Calculated properties

## CNbTa (P3m1)
DFT (PBEsol) results
bulk resistivity at room temperature: 21.1 μΩ-cm

## IO3Rb (R3m)
optB88-vdW results
volume: 18.4 Å³ per atom
measured: IO3Rb (Pm-3m): volume = 18.47 Å³/atom (diffraction)

## FLi, -2% biaxial strain in the (111) plane
DFT (PBEsol) results
remark: without LO-TO splitting
highest optical phonon frequency at Γ: 343 1/cm
measured: unstrained FLi (Fm-3m): highest zone-centre phonon = 305.2 cm⁻¹

## rock-salt SrS (Fm-3m), +1% uniaxial strain along [001], other dimensions held
optB86b-vdW results
theoretical lowest direct bandgap: 2.897 eV
measured: unstrained SrS (NaCl type, Fm-3m): smallest direct gap = 4.83 eV (single crystal, 2 K, direct gap at X point)

## MgO2Zn (P-6m2)
GW (G0W0 from PBE) results
theoretical E_gap: 3.01 eV
measured: Mg0.5Zn0.5O (alloy): band gap = 4.5 eV (film, metastable solid solution)

## AlBN2 (P-4m2)
DFT (PBEsol) results
D_calc: 3.388 g cm⁻³
mean distance to the closest neighbouring atom: 1.693 Å
cell length a: 2.795 Å
lattice constant c: 4.128 Å
mean B-site bond distance (CN = 4): 1.642 Å

## half-Heusler NiSbSc (F-43m), at 7.5 GPa
PET-OMat-S (machine-learned potential) results
κl,avg (300 K): 18.59 W/m-K
average lattice thermal conductivity of the isotopically pure crystal at 300 K: 19.33 W/m-K
measured: NiSbSc (F-43m) at ambient pressure: thermal conductivity = 8.1 W/(m K) (295 K, measured total)

## AgCuTi2 (P3m1)
EAM (force field) results
volume: 16.5 Å³ per atom

## MoN2W (P-6m2)
r2SCAN meta-GGA results
E_form: -0.37 eV atom⁻¹

## alpha-C2La
DFT (PBE) results
volume: 17.1 Å³ per atom
measured: volume = 16.95 Å³/atom (diffraction)

## MgSe3Ti (R-3)
DFT (PBE) results
harmonic mean of the directional hole effective masses: 0.314 m₀
G_Hill: 26.35 GPa
VRH Young's modulus: 68.77 GPa
stiffness matrix element C11: 96.84 GPa
stiffness matrix element C12: 40.37 GPa

## Al2InSb3 (I-4m2)
DFT (PBEsol) results
theoretical lowest direct bandgap: 0.767 eV

## Hf2N3Ti (P-3m1)
DFT (PBEsol) results
DOS within ~0.2 eV of EF: 0.335 states/eV per atom
unscreened plasma energy averaged over polarisation directions: 7.296 eV
ab-plane unscreened plasma frequency: 7.301 eV
unscreened plasma frequency along c: 7.286 eV
directionally averaged resistivity–mean free path product: 7.722 10⁻¹⁶ Ω m²
ρ0λ within the basal plane: 7.422 10⁻¹⁶ Ω m²

## hcp Re, at 6 GPa
EAM (force field) results
lowest optical-branch frequency at the BZ center (negative for an imaginary mode): 126.7 1/cm

## BiCsSe2 (R-3m)
DFT (PBEsol) results
D_calc: 6.266 g cm⁻³
mean distance to the closest neighbouring atom: 3.106 Å
cell length a: 4.300 Å
lattice constant c: 24.82 Å
mean Cs-site bond distance (CN = 6): 3.538 Å

## B2 BrCs
DFT (PBEsol) results
G_Hill: 9.54 GPa
VRH Young's modulus: 23.86 GPa
stiffness matrix element C11: 31.26 GPa
stiffness matrix element C12: 8.21 GPa
stiffness matrix element C44: 8.41 GPa
measured: shear modulus = 8.6 GPa, Young's modulus = 22 GPa, C11 = 30.7 GPa (CsCl type, single crystal, 298 K), C12 = 10.35 GPa (single crystal, 4.2 K), C44 = 7.5 GPa (CsCl type, single crystal, 298 K)

## GeSiC2 (P-4m2)
PET-OMAD-S (machine-learned potential) results
G_Hill: 157.2 GPa
VRH Young's modulus: 371.9 GPa
stiffness matrix element C11: 432.1 GPa
stiffness matrix element C12: 32.08 GPa
stiffness matrix element C13: 123.1 GPa
stiffness matrix element C33: 337.0 GPa

## AgCu2Ir (I-4m2)
MACE-MPA-0 (machine-learned potential) results
volume: 14.1 Å³ per atom

## GaN2Y (P-4m2), at 5 GPa
AM05 results
volume: 14.0 Å³ per atom

## NiB (Cmcm), -2.4% biaxial strain in the (100) plane, other dimensions held
DFT (PBEsol) results
electron-phonon coupling constant λ: 0.182
300 K electron mean free path: 14.97 nm

## Al3Mo2 (I4/mmm)
PET-OMat-S (machine-learned potential) results
volume: 15.5 Å³ per atom

## tetragonal Pt2Si, +0.5% biaxial strain in the (001) plane
DFT (PBE) results
volume: 16.0 Å³ per atom
measured: unstrained Pt2Si (I4/mmm): volume = 15.49 Å³/atom (diffraction)

## CaPt5 (P6/mmm)
revPBE results
E_form: -0.52 eV atom⁻¹

## MoNW (I41md)
DFT (PBEsol) results
volume: 11.8 Å³ per atom

## B1 OZn
DFT (PBE) results
Poisson's ratio (Voigt–Reuss–Hill average): 0.336
polycrystalline longitudinal sound velocity: 6.117 km s⁻¹
isotropic aggregate VS: 3.038 km s⁻¹
θD from the mean sound velocity: 468.5 K
measured: OZn (P63mc): longitudinal speed of sound = 6.33 km/s; OZn (hexagonal, P63mc): Poisson's ratio = 0.358 (293 K, polycrystal average from single-crystal data); OZn (wurtzite, P63mc): transverse speed of sound = 2.833 km/s (single crystal, 293 K, Hill average from single-crystal constants, ultrasonic pulse); OZn (zincite, P63mc): Debye temperature = 410 K (polycrystal, 298 K, from elastic constants, 99% dense)

## ZrTi2HfN4 (P4mm)
DFT (PBEsol) results
bulk resistivity at room temperature: 26.0 μΩ-cm

## InBSbP (P3m1)
DFT (PBEsol) results
volume: 19.5 Å³ per atom

## C2HfSi (P3m1)
DFT (PBEsol) results
volume: 13.0 Å³ per atom

## AlGaSb2 (P-4m2)
DFT (PBEsol) results
stiffness matrix element C33: 81.43 GPa
stiffness matrix element C44: 38.32 GPa
Poisson's ratio (Voigt–Reuss–Hill average): 0.261
Vickers hardness (empirical model): 4.577 GPa
polycrystalline longitudinal sound velocity: 4.372 km s⁻¹
isotropic aggregate VS: 2.486 km s⁻¹
measured: Al0.5Ga0.5Sb (alloy, F-43m): Knoop hardness = 3.29 GPa (polycrystal)

## AuGeLu (P63mc)
LDA (VWN) results
remark: doubtful
DOS within ~0.2 eV of EF: 0.143 states/eV per atom

## CaFSbZn (P4/nmm)
PET-OMAD-S (machine-learned potential) results
remark: without LO-TO splitting
highest optical phonon frequency at Γ: 268 1/cm

## bromellite (BeO)
DFT (PBEsol) results
E_form: -2.83 eV atom⁻¹
measured: formation enthalpy = -609.6 kJ/mol, or -3.159 eV/atom (wurtzite, 298 K)